MACE-MPA-0 (machine-learned potential) gives Ba3HfO7Zr (I4mm, no. 107) a bulk modulus B of 123 GPa.

PET-OMAD-S+D3(BJ) (machine-learned potential) gives InNaTe2 (I4/mcm, no. 140) a bulk modulus B of 30 GPa.

Experimentally, YB6 (Pm-3m) has a bulk modulus of 165.9 GPa (cubic CaB6-type, 300 K, synchrotron X-ray diffraction in diamond anvil cell). SevenNet-l3i5 (machine-learned potential) predicts that YB6 (Pm-3m) has a bulk modulus B of 175 GPa.

Experiment gives AlN (Fm-3m) a bulk modulus of 295 GPa (powder, diamond anvil cell equation of state). CHGNet 0.3.0 (machine-learned potential) predicts that B1 aluminum nitride has a bulk modulus B of 216 GPa.

r2SCAN predicts that SrWO3 (Pm-3m) has a bulk modulus B of 212 GPa.

PET-OMat-S (machine-learned potential) predicts that MoCo3 (Pm-3m) has a bulk modulus B of 239 GPa.

Stillinger-Weber (force field) gives Hg3S2Se (P3m1) a bulk modulus B of 62 GPa.

PET-OMat-S (machine-learned potential) predicts that RuSi2 (Fm-3m, no. 225) (fixed NiSi2 cell) has a bulk modulus B of 281 GPa.

MACE-MPA-0 (machine-learned potential) gives Sr2PbNbO6 (P4/mmm) a bulk modulus B of 114 GPa.

vdW-DF-cx gives HfMoN2 (P-6m2) a bulk modulus B of 307 GPa.

MACE-MPA-0 (machine-learned potential) predicts that Co2Cu (I4/mmm, no. 139) has a bulk modulus B of 167 GPa.

PBEsol predicts that half-Heusler AsNiV (remark: doubtful) has a bulk modulus B of 158 GPa.

PBEsol+D3(BJ) predicts that Cd2AsCl (P3m1) (remark: doubtful: it relaxed to a cell whose proportions differ from the given one's by over 8%) has a bulk modulus B of 27 GPa.

LDA predicts that aluminium chloride (R-3c, no. 167) has a bulk modulus B of 54 GPa.

PET-OMat-S (machine-learned potential) gives KLaSTe (R3m, no. 160) a bulk modulus B of 29 GPa.

MACE-MPA-0 (machine-learned potential) gives CoMo2Ru5 (Amm2, no. 38) a bulk modulus B of 285 GPa.

When TaC (Fm-3m) is measured, the bulk modulus is 344 GPa (room-temperature experiment of Brown et al. 1966). r2SCAN gives rock salt tantalum monocarbide a bulk modulus B of 341 GPa.

In experiments on Pd (Fm-3m), the bulk modulus is 182 GPa (293 K). PBE gives palladium a bulk modulus B of 173 GPa.

PET-MAD-S 1.6 (machine-learned potential) gives Ge2PbSi (P-4m2, no. 115) a bulk modulus B of 58 GPa.

In the lab, NaNO3 (R-3c) shows a bulk modulus of 26.2 GPa. LDA gives nitratine (sodium nitrate) a bulk modulus B of 40 GPa.

MACE-MPA-0 (machine-learned potential) predicts that Au3Na5O4 (I4/mmm) has a bulk modulus B of 53 GPa.

SevenNet-0 (machine-learned potential) predicts that SSeTeZn3 (P3m1, no. 156) has a bulk modulus B of 56 GPa.

PBE+D3(BJ) gives BeLiP (P4/nmm, no. 129) a bulk modulus B of 71 GPa.

PBE gives BInPSb (R3m, no. 160) a bulk modulus B of 69 GPa.